wurtzstannite CZTS, Br(S) defect (site 1 of 3), substituted fraction x = 1/16 / DFT-PBEsol / total magnetic moment per cell 0.926 μ_B / largest local spin magnetic moment μ_spin 0.133 μ_B
Mg2AgF5 (Cmcm, #63) / DFT (r2SCAN) / heat of formation -3.1 eV per atom
ordered Mg0.2Zn0.8Zr (P4/mmm, #123), (101) surface, 9.7 Å thick layer / DFT (r2SCAN) / surface energy per unit area 1.8 J/m²
Nb2TiVO8 (Cmmm), (100) surface, 9.9 Å film / DFT-PBEsol (remark: doubtful: the cell isn't fully relaxed) / magnetic moment 0.1 μB/atom
AuCu2Sn4 (R-3m), (10-11) surface, 11.2 Å film / DFT-PBEsol / surface energy per unit area 0.7 J/m²
La3Ir2 (R-3, #148) / WC / mean density of states in a window of roughly ±0.4 eV centred on E_F 0.800 states/eV per atom
BaIn3Bi, slab model of the (100) surface, approx. thickness 7 Å, Ga instead of the outermost In / SOGGA / mean density of states in a window of roughly ±0.2 eV centred on E_F 0.504 states/eV per atom
SrCuCrAs2 (I-4m2), (100) surface, 8.0 Å film / r²SCAN+rVV10 / calculated band-gap energy 0.0 eV
LaTa2Fe3 (P4/mmm, #123), (110) surface, 4.3 Å thick layer / AM05 / work function Φ 2.8 eV
platinum disulfide (Fd-3m, #227), S(Pt) (q = 0) defect, 24-atom supercell / WC (remark: doubtful) / calculated largest E_g near the Fermi energy 0.512 eV [experiment: undoped PtS2 (P-3m1): band gap 0.7 eV (powder, quoted from Hulliger)]
Ta3V3CrGa (R3, #146) / DFT (r2SCAN) / heat of formation 0.0 eV per atom
LaAg5 (F-43m, #216), La(Ag) (q = 0) defect (16-fold site), La-rich case, periodic cell with 24 atoms / BEEF-vdW (remark: doubtful: it includes the strain energy of another functional's geometry) / energy of formation 0.9 eV